DFT results

1. indium monochloride [#63], +0.75% biaxial strain in the (001) plane: r²SCAN length of lattice vector a 4.329 angstrom, lattice parameter b 12.46 angstrom, c 4.409 angstrom, calculated density 4.198 g/cm³, mean NN distance 2.819 angstrom, shortest bond length from Cl to its first coordination sphere 2.819 angstrom; vs experiment: unstrained InCl (Cmcm): density 4.18 g/cm³ (red form)
2. CuBC4N4 [P-43m], -2.4% biaxial strain in the (111) plane: r²SCAN length of lattice vector a 5.363 angstrom, calculated density 1.925 g/cm³, mean NN distance 1.270 angstrom, shortest bond length from B to its first coordination sphere 1.579 angstrom, longest B bond length in the first coordination shell 1.579 angstrom, perpendicular strain ε$_⊥$ along the (111) normal 3.464 %; vs experiment: unstrained CuBC4N4 (P-43m): density 1.849 g/cm³ (from X-ray cell); unstrained CuBC4N4 (P-43m): a = 5.431 Å (X-ray diffraction)
3. palladium(II) selenite [#11], -0.8% biaxial strain in the (001) plane: r2SCAN+rVV10 length of lattice vector a 3.840 angstrom, lattice parameter b 6.315 angstrom, c 6.209 angstrom, calculated density 5.192 g/cm³, mean NN distance 1.781 angstrom, shortest bond length from Pd to its first coordination sphere 2.010 angstrom; vs experiment: PdSeO3 (P21/m): a = 3.888, b = 6.417, c = 6.105 Å (single crystal, 193 K, single-crystal X-ray diffraction, on the paper's own axes)
4. Ag2ZnSnSTe3 [Cm]: r²SCAN length of lattice vector a 8.477 angstrom, lattice parameter b 8.708 angstrom, c 7.674 angstrom, calculated density 5.714 g/cm³, mean NN distance 2.539 angstrom, conventional unit-cell parameter β 123.3 deg
5. titanium orthosilicate [#65]: r²SCAN length of lattice vector a 6.221 angstrom, lattice parameter b 6.290 angstrom, c 2.788 angstrom, calculated density 4.261 g/cm³, mean NN distance 1.821 angstrom, average distance between Ti and its 6 nearest neighbours 1.941 angstrom
6. Fr2PdH6 [Fm-3m], at 3 GPa: r²SCAN length of lattice vector a 8.694 angstrom, calculated density 5.645 g/cm³, mean NN distance 1.957 angstrom
7. ordered ZnS$_{0.75}$Te$_{0.25}$ [#160], -1.5% uniaxial strain along [0001]: HSE length of lattice vector a 3.979 angstrom, c 38.34 angstrom, calculated density 4.599 g/cm³, mean NN distance 2.367 angstrom, shortest bond length from S to its first coordination sphere 2.315 angstrom, longest S bond length in the first coordination shell 2.398 angstrom
8. alpha-copper indium selenide, at 4 GPa: r²SCAN length of lattice vector a 5.693 angstrom, c 11.46 angstrom, calculated density 6.015 g/cm³, mean NN distance 2.423 angstrom, shortest bond length from In to its first coordination sphere 2.579 angstrom, longest In bond length in the first coordination shell 2.579 angstrom; vs experiment: CuInSe2 (chalcopyrite, I-42d) at ambient pressure: density 5.77 g/cm³; CuInSe2 (I-42d) at ambient pressure: a = 5.794, c = 11.554 Å (diffraction)
9. ZrAuIn [F-43m], -2.25% biaxial strain in the (111) plane: r²SCAN length of lattice vector a 6.412 angstrom, calculated density 10.17 g/cm³, mean NN distance 2.761 angstrom, shortest bond length from In to its first coordination sphere 2.762 angstrom, longest In bond length in the first coordination shell 2.820 angstrom, perpendicular strain ε$_⊥$ along the (111) normal 1.741 %
10. Co$_4$CuFeSc$_2$C$_2$ [#139], at 2 GPa: r²SCAN length of lattice vector a 5.321 angstrom, c 7.725 angstrom, calculated density 7.122 g/cm³, mean NN distance 2.047 angstrom, shortest bond length from Sc to its first coordination sphere 2.661 angstrom, longest Sc bond length in the first coordination shell 2.696 angstrom
11. Zn$_2$Pb$_3$S$_5$ [#12]: GGA-PBEsol length of lattice vector a 15.26 angstrom, lattice parameter b 4.085 angstrom, c 10.03 angstrom, calculated density 6.250 g/cm³, mean NN distance 2.442 angstrom, conventional unit-cell parameter β 129.1 deg
12. SnCoMn$_2$ [#216], +2.4% uniaxial strain along [111]: r²SCAN length of lattice vector a 6.226 angstrom, calculated density 7.919 g/cm³, mean NN distance 2.668 angstrom, shortest bond length from Sn to its first coordination sphere 2.682 angstrom, longest Sn bond length in the first coordination shell 2.736 angstrom, ⟨ε$_⊥$⟩ -0.688 %; vs experiment: unstrained SnCoMn2 (F-43m): a = 6.059 Å (polycrystal, powder XRD)
13. CdAg$_2$SiSSe$_3$ [#8], +1% biaxial strain in the (001) plane: HSE length of lattice vector a 8.187 angstrom, lattice parameter b 8.294 angstrom, c 7.180 angstrom, calculated density 5.153 g/cm³, mean NN distance 2.360 angstrom, shortest bond length from Ag to its first coordination sphere 2.546 angstrom
14. ordered Pt$_3$Si$_{0.5}$Ge$_{1.5}$ [#12], +1.6% uniaxial strain along [100]: r²SCAN length of lattice vector a 12.50 angstrom, lattice parameter b 3.351 angstrom, c 7.596 angstrom, calculated density 14.79 g/cm³, mean NN distance 2.550 angstrom, shortest bond length from Ge to its first coordination sphere 2.550 angstrom
15. Sc$_4$SbTe$_4$ [#12]: r²SCAN length of lattice vector a 13.82 angstrom, lattice parameter b 4.139 angstrom, c 10.19 angstrom, calculated density 5.347 g/cm³, mean NN distance 2.914 angstrom, conventional unit-cell parameter β 120.1 deg
16. Sc3HfZr2Ni6 [C2/m], +2% biaxial strain in the (001) plane: r²SCAN length of lattice vector a 9.214 angstrom, lattice parameter b 6.424 angstrom, c 6.975 angstrom, calculated density 7.261 g/cm³, mean NN distance 2.664 angstrom, shortest bond length from Hf to its first coordination sphere 2.665 angstrom
17. carborundum [#44], at 8 GPa: r²SCAN length of lattice vector a 3.033 angstrom, lattice parameter b 5.580 angstrom, c 5.131 angstrom, calculated density 3.067 g/cm³, mean NN distance 1.731 angstrom, shortest bond length from Si to its first coordination sphere 1.856 angstrom; vs experiment: SiC (α, P63mc) at ambient pressure: density 3.2 g/cm³ (ceramic, sintered)
18. ZrSrTeO$_6$ [#149]: r²SCAN length of lattice vector a 5.413 angstrom, c 5.275 angstrom, calculated density 4.992 g/cm³, mean NN distance 2.022 angstrom
19. TiTaGe2As2 [P4mm]: r²SCAN length of lattice vector a 3.561 angstrom, c 7.914 angstrom, calculated density 8.670 g/cm³, mean NN distance 2.638 angstrom, average distance between Ta and its 9 nearest neighbours 2.742 angstrom
20. BeZnGe2As4 [I-4]: HSE length of lattice vector a 5.539 angstrom, c 11.06 angstrom, calculated density 5.083 g/cm³, mean NN distance 2.337 angstrom, shortest bond length from As to its first coordination sphere 2.275 angstrom, longest As bond length in the first coordination shell 2.451 angstrom
21. Cd6HgTe7 [R3m]: r²SCAN length of lattice vector a 4.641 angstrom, c 79.48 angstrom, calculated density 5.943 g/cm³, mean NN distance 2.840 angstrom
22. NbVCN [#109]: r²SCAN length of lattice vector a 4.306 angstrom, c 8.657 angstrom, calculated density 7.029 g/cm³, mean NN distance 2.074 angstrom
23. Ni3SnN [Pm-3m], -3% biaxial strain in the (111) plane: r²SCAN length of lattice vector a 3.854 angstrom, calculated density 8.992 g/cm³, mean NN distance 2.072 angstrom, shortest bond length from N to its first coordination sphere 1.927 angstrom, longest N bond length in the first coordination shell 1.927 angstrom, perpendicular strain ε$_⊥$ along the (111) normal 4.786 %
24. PbAg$_2$SrS$_4$ [#121]: r²SCAN length of lattice vector a 6.978 angstrom, c 7.803 angstrom, calculated density 5.584 g/cm³, mean NN distance 2.608 angstrom, shortest bond length from S to its first coordination sphere 2.486 angstrom, longest S bond length in the first coordination shell 2.486 angstrom